Calculated properties

Crystal; Symmetry; System; experiment; Method; Calculated E_g (direct) [eV]
CdO6Y2Zr; P2_1/c; ε = +3% along [100], all other strain components zero; -; HSE06@PBE; 3.236
CdMg3O6Zn2; P3m1; -; -; DFT (r2SCAN); 1.237
Bi3SbTe6; -; two-dimensional (2D) nanosheet; -; DFT (LDA); 1.136
chalcopyrite AgGaS2; -; biaxially strained by +2% in the (001) plane, cell otherwise fixed; unstrained AgGaS2 (I-42d): band gap 2.56 eV; HSE06@PBE; 2.004
ClLaTe; P4/nmm; ε = -3.6% along [110], all other strain components zero; -; PBE0; 1.646
K5NaS3; P-62m; using the K5NaSe3 cell parameters; -; HSE03; 1.860
O2SnZn; Pm; using the CdSnO2 cell parameters; -; HSE06@PBE; 2.042
O2Si; C2/c; +0.8% (010) biaxial strain; unstrained O2Si (P42/mnm): optical gap 8.75 eV (single crystal, 290 K, optical absorption threshold); hybrid DFT (HSE06); 7.282
O8SiTiZr2; I-4; -; -; DFT (PBEsol); 3.339
BCT-OZn; -; -; OZn (P63mc): band gap 3.37 eV (300 K); GW (G₀W₀@PBEsol); 1.928
MoS2; -; two-dimensional (2D) nanosheet; -; DFT (PBEsol); 1.807
AgLaOS; P3m1; applied [1-100]–[0001] shear of +6.75%; -; GW (G₀W₀@PBE); 0.906
ordered Hf0.5Ti0.5O2; P-4m2; -; -; hybrid DFT (HSE06); 4.090
AsO4P; Pnma; -1% (100) biaxial strain; -; rev-vdW-DF2; 4.751
ordered AlAs0.25P0.25Sb0.5; Pm; -; -; hybrid DFT (HSE06); 1.393
AgI2Tl; I4/mcm; +0.5% (001) biaxial strain; -; mBJ; 1.970
BeCd2HgTe4; Pm; -1.5% (010) biaxial strain; -; PBE0@PBE; 2.021
orthorhombic BaO3Ti; -; -; BaO3Ti (tetragonal, P4mm): smallest direct gap 3.05 eV (single crystal, 298 K, from k^2 extrapolation, optical absorption edge); DFT (LDA); 2.848
ordered In0.75Ga0.25Se0.75S0.25; P3m1; -; -; PBE+D3(BJ); 0.401
TiSiO4; Cmmm; -; -; GW (G₀W₀@PBEsol); 2.944
Bi2Te3; -; two-dimensional (2D) nanosheet, under an in-plane biaxial strain of -0.5%; -; PBE0@PBE; 2.437
GeSiO4; C2; -0.8% biaxial strain in the (001) plane; -; HSE06@PBE; 6.481
S3SeSnZr; P3m1; -; -; rVV10; 1.093
Ba2CsI2P; P-6m2; using the CsBa2PBr2 cell parameters; -; GW (G₀W₀@LDA); 2.369
defect chalcopyrite Ga2Se4Zn; -; -; band gap 2.2 eV (defect chalcopyrite, 298 K, approximate); PBE+D3(BJ); 1.575
ordered BaHf0.5Ti0.5O3; Fm-3m; -; -; LDA (VWN); 2.331
Ga3NP2; Cc; uniaxial strain ∥ [100]: +2%; -; HSE06@PBE; 1.829
Al6SSe5; -; two-dimensional (2D) nanosheet; -; DFT (PBE); 1.972
ordered AlP0.75As0.25; I-42m; +0.5% (001) biaxial strain; -; DFT (PBEsol); 1.347
Ge2SbScTe5; P3m1; -; -; hybrid DFT (HSE06); 0.644
Ca3O6W; R-3; -; -; GLLB-SC; 5.737
Zn2SeTe; P3m1; -0.75% biaxial strain in the (11-20) plane; unstrained ZnSe0.5Te0.5 (alloy, F-43m): band gap 2.12 eV; revPBE; 0.546